Simulation summary

Q: What does HSE06 give for alpha-aluminum oxyhydroxide?
A: The c33 is 259 GPa, the c44 is 99.3 GPa and the c66 is 130 GPa.

As measured, RbMnF3 (Pm-3m) has a = 4.25 Å (cubic, X-ray diffraction).
Q: What does r2SCAN+U give for cubic perovskite rubidium manganese fluoride?
A: The cell parameter a is 4.244 Å.

In the lab, Ba2YTaO6 (Fm-3m) shows a band gap of 4.6 eV (powder, diffuse reflectance).
Q: What does HSE06 give for double perovskite barium yttrium tantalate (Fm-3m, No. 225)?
A: The calculated bandgap energy is 5.00 eV.

Measurements on AlOCl (Pmmn) find a formation enthalpy of -794.8 kJ/mol (powder, 298 K, solution calorimetry).
Q: What does RPA give for aluminum oxychloride (Pmmn, No. 59) (at the r2SCAN+rVV10 geometry)?
A: The ΔH_f is -2.71 eV per atom.

Q: What does PBEsol give for Rb3Ta2AsS11 (Cc, No. 9)?
A: The cell parameter a is 14.397 Å, the b is 12.956 Å, the unit-cell edge length c is 9.497 Å and the unit-cell angle β is 98.46 °.

Experimentally, Ti5Si3 (P63/mcm) has a formation enthalpy of -577.8 kJ/mol (hexagonal).
Q: What does RPBE give for Ti5Si3 (P63/mcm)?
A: The ΔH_f is -0.75 eV per atom.

Experimentally, In2O3 (Ia-3) has a volume of 12.94 Å³/atom (diffraction).
Q: What does B3LYP give for bixbyite In2O3 (Ia-3)?
A: The volume is 13.4 Å³ per atom.

In experiments on CsBi3Se5 (Pnma), the volume is 32.86 Å³/atom (293 K, diffraction).
Q: What does r2SCAN give for CsBi3Se5 (Pnma)?
A: The volume is 33.4 Å³ per atom.